Simulation summary

Calculations on InAuSb (Amm2) with MACE-MPA-0 (machine-learned potential) (remark: doubtful: it relaxed to a cell whose proportions differ from the given one's by over 8%) yield a highest Γ-point phonon frequency of the simulation cell of 126.0 cm⁻¹.
With PBE+D4, we obtain for Sb substituting for S in a sheet of InS (25% Sb) (remark: doubtful) a workfunction of 6.15 eV.
When Ca2Ag7 (Cmcm) is measured, the formation enthalpy is -169.2 kJ/mol (Yb2Ag7 type, orthorhombic, solution calorimetry). With PET-OMat-S (machine-learned potential), we obtain for Ca2Ag7 (Cmcm) a formation energy per atom of -0.24 eV atom⁻¹.
Calculations on a niobium dopant on a molybdenum site (site 1 of 2) in Mo3WSe8 (P-6m2) (1 out of 9) with r²SCAN+D3(BJ) yield a length of lattice vector a of 3.317 angstrom, a c of 25.89 angstrom, a ⟨dNN⟩ (dopant site, 6-fold coordination) of 2.564 angstrom and a per-atom volume change ΔV/V0 of 0.363 %.
With DFT (PBEsol), we obtain for an Al4ZnCu(100) slab (I422) (6.2 Å thick layer) a N(E) within ~0.2 eV of EF of 0.266 states/eV per atom.
Calculations on a V2Ta3C5(001) slab (Immm) (23.0 Å thick layer) with DFT (PBEsol) yield a N(E) within ~0.2 eV of EF of 0.521 states/eV per atom.
With r2SCAN meta-GGA, we obtain for a TiS2(110) slab (I-42d) (9.6 Å thick layer) (remark: doubtful: it includes the strain energy of another functional's geometry) a surface energy γ of 0.08 J/m^2.
With PBE+D3(BJ), we obtain for a neutral Nb vacancy in NbWS4 (Pmmn) (24-atom cell) a N(E) within ~0.4 eV of EF of 0.498 states/eV per atom.
Calculations on a neutral missing oxygen atom (site 2 of 10) in NbTa3O10 (Pm) (28-atom supercell, referenced to the pure elements) with DFT (PBE) yield a formation energy of 5.51 eV.
With DFT-LDA, we obtain for InGa5N6 (P3m1) a theoretical largest Eg near the Fermi energy of 0.771 eV and a theoretical electronic gap between occupied and empty levels of 0.771 eV.
Calculations on a chlorine dopant on a sulfur site in sulvanite NbCu3S4 (12.5% Cl-doped) with HSE06+D3(BJ) (remark: doubtful) yield a net spin magnetisation per cell of 1 Bohr magnetons and a largest single-site spin moment (m_max) of 0.453 Bohr magnetons.
With MACE-MPA-0 (machine-learned potential), we obtain for a neutral missing gallium atom in AlGaO3 (R3c) (40-atom supercell, referenced to the pure elements) a formation energy of 8.95 eV.
With PBE+D3(BJ), we obtain for a 2D sheet of Janus SnSSe (P3m1) (layer number N = 1) (remark: doubtful) an E_vac − E_VBM of 6.28 eV.
Calculations on Ti2ZrPb3O9 (P4mm) with DFT (PBE) yield a length of lattice vector a of 3.916 angstrom and a c of 14.13 angstrom.
Calculations on a wurtzite AlAs(10-10) slab (P63mc) (6.9 Å thick layer) with revPBE (remark: doubtful: it includes the strain energy of another functional's geometry) yield a surface energy γ of 0.57 J/m^2.
In experiments on undoped AlN (zincblende, F-43m), the band gap is 5.34 eV. Calculations on P substituting for N in AlN (F-43m) (1 in 27) with HSE06@PBE yield a theoretical largest Eg near the Fermi energy of 3.362 eV and a theoretical electronic gap between occupied and empty levels of 3.362 eV.
With rVV10, we obtain for a neutral Sb vacancy in FeSbO4 (Cmmm) (24-atom cell) (remark: doubtful) a net spin magnetisation per cell of 0.062 Bohr magnetons and a largest single-site spin moment (m_max) of 2.617 Bohr magnetons.
With DFT (PBEsol), we obtain for the neutral magnesium self-interstitial in Zn3MgO4 (P3m1) (32-atom simulation cell) a largest displacement magnitude among host-lattice atoms of 0.546 angstrom.
When Cu (Fm-3m) is measured, the vacancy formation energy is 1.17 eV (formation entropy assumed 1.5k, dilatometry and X-ray diffraction). With DFT (PBE), we obtain for a neutral vacancy in Cu (I4/mmm) (in-plane strain: -0.8% biaxial, plane: (001), cell size: 27 atoms, μi = μi(pure element)) a formation energy of 1.07 eV.
With DFT (PBE), we obtain for an OsLiO3(11-20) slab (R-3c) (7.6 Å thick layer) (remark: doubtful: it includes the strain energy of another functional's geometry) a surface energy γ of 1.24 J/m^2.
With r2SCAN meta-GGA, we obtain for a neutral missing barium atom in MnBaO3 (Pm-3m) (40-atom supercell, referenced to the pure elements) (remark: doubtful: it includes the strain energy of another functional's geometry) a formation energy of 9.64 eV.
Calculations on a neutral Zn-on-Mg antisite (site 2 of 3) in Mg6CdZnO8 (P4/mmm) (32-atom cell, from the pure elements) with DFT (PBE) yield a formation energy of 2.82 eV.
With r2SCAN meta-GGA, we obtain for a RhZr2(101) slab (I4/mcm) (8.4 Å thick layer) an average nearest-neighbour interatomic distance of 2.653 angstrom, an extent of the slab's atomic coordinates along the surface normal of 6.943 angstrom and a shortest interatomic distance of 2.605 angstrom.
Calculations on Pt2GeSi (Pmn21) with DFT (PBEsol) yield a formation energy per atom of -0.62 eV atom⁻¹.
Calculations on a 2D sheet of SnZrTe4 (P2/m) (layer number N = 1) with PBE+D3(BJ) yield an average nearest-neighbour interatomic distance of 2.910 angstrom, a vertical height h between the lowest and highest atoms of 3.606 angstrom, a length of lattice vector a of 3.930 angstrom and a unit-cell parameter b of 7.151 angstrom.
With DFT (PBEsol), we obtain for a zinc-blende SnGe(110) slab (H-passivated thin film, t = 10.8 Å) a nucleus-to-nucleus film thickness excluding hydrogen atoms of 8.557 angstrom and a d_min (non-H atoms only) of 2.622 angstrom.
Calculations on a bromine dopant on a tellurium site (next to 1 Cd and 3 Mn) in MnCdTe2 (Cm) (1 out of 16) with DFT (PBEsol) yield a length of lattice vector a of 7.679 angstrom, a unit-cell parameter b of 4.494 angstrom, a c of 7.752 angstrom, a ⟨dNN⟩ (dopant site, 4-fold coordination) of 2.806 angstrom and a per-atom volume change ΔV/V0 of -0.335 %.
With r2SCAN meta-GGA, we obtain for a neutral missing arsenic atom in chalcopyrite SnBeAs2 (32-atom simulation cell) a largest displacement magnitude among host-lattice atoms of 0.482 angstrom.
With GFN1-xTB (tight binding), we obtain for InAlP2 (P-4m2) a Debye temperature from elastic constants of 328.2 K.
Calculations on Cd2AgCCl (P4mm) with DFT (PBE) yield a length of lattice vector a of 4.639 angstrom and a c of 4.425 angstrom.
Calculations on Al2CoRu (P4/mmm) with DFT-LDA yield a N(E) within ~0.2 eV of EF of 0.587 states/eV per atom and an average vF of 3.840 10⁵ m/s.
Calculations on a 2D sheet of Mo2SSe3 (Cm) (3L) with DFT-LDA yield a theoretical minimum direct energy gap of 1.102 eV.